PBE+D3(BJ) gives monoclinic GeO₁₆Si₆Sn (C2, #5) (+1% biaxial strain in the (010) plane) a calculated minimum direct energy gap of 3.978 eV. r2SCAN predicts that Pb2FeNbO6 (Fm-3m) (at 5 GPa) has a net magnetic moment μ of 0.50 Bohr magnetons per atom. r2SCAN gives cubic praseodymium nitride (PrN) (Fm3̄m, #225) a net magnetic moment μ of 1.00 Bohr magnetons per atom. AM05 predicts that tetragonal strontium magnesium selenide (SrMgSe₂) (P4/mmm, #123) has an electron effective mass of 0.12 m0. PBE gives Ni8In2Se (P4/mmm) a DOS near EF (about ±0.4 eV) of 0.833 states/eV per atom. PBEsol predicts that hexagonal strontium titanate (SrTiO₃) (P6₃/mmc, #194) (+1.2% biaxial strain in the (0001) plane) has a cell volume per atom of 12.4 Å³ per atom. In the lab, unstrained SrTiO3 (Pm-3m) shows a volume of 11.91 Å³/atom (diffraction). PBEsol predicts that rock-salt TaC (Fm-3m) has a cell volume per atom of 10.9 Å³ per atom. In the lab, it shows a volume of 11.04 Å³/atom (diffraction). PBEsol predicts that tetragonal niobium zirconium oxide (NbZr₃O₈) (P4̄m2, #115) (-2% biaxial strain in the (001) plane) has a calculated energy gap of 0.00 eV. r2SCAN gives orthorhombic tantalum ruthenium silicide (TaRuSi) (Ima2, #46) (+1% biaxial strain in the (001) plane) a maximum distance from Ta to its first-shell neighbors of 2.902 Å and a perpendicular strain ε⊥ along the (001) normal of -0.932 %. r²SCAN+rVV10 predicts that orthorhombic barium titanium lead oxide (Ba₂TiPbO₆) (Amm2, #38) (-1.5% uniaxial strain along [100]) has a calculated energy gap of 1.23 eV. r2SCAN gives monoclinic Hg₄S₂SeTe (Cm, #8) a density of 7.627 g/cc, a unit-cell parameter b of 4.355 Å, a unit cell dimension c of 7.530 Å, a lattice angle β of the conventional cell of 117.6 deg and an average nearest-neighbor distance at the 4-coordinate Hg site of 2.675 Å. PBE predicts that monoclinic magnesium metastannate (MgSnO₃) (C2/m, #12) has a density of 5.152 g/cc, an avg. NN distance rNN of 2.023 Å, an a-axis length of 11.58 Å, a unit-cell parameter b of 3.219 Å, a unit cell dimension c of 6.930 Å and a lattice angle β of the conventional cell of 107.6 deg. EAM (force field) predicts that monoclinic intermetallic Ag₂Cu₃Al₅ (C2/m, #12) (remark: doubtful: it relaxed to a cell whose proportions differ from the given one's by over 8%) has a cell volume per atom of 16.7 Å³ per atom. LDA predicts that tetragonal GeNbO₈SiY (I4̄m2, #119) has an electron effective mass of 2.26 m0. HSEsol predicts that tetragonal lanthanum yttrium aluminum oxide (LaYAl₂O₆) (P4/mmm, #123) has a calculated minimum direct energy gap of 4.636 eV. r2SCAN gives Nb3Au (Pm-3n) (-1% uniaxial strain along [111]) a strain energy of 0.637 meV atom⁻¹ and a stress along the uniaxial loading direction (positive for tension) of -1.230 GPa.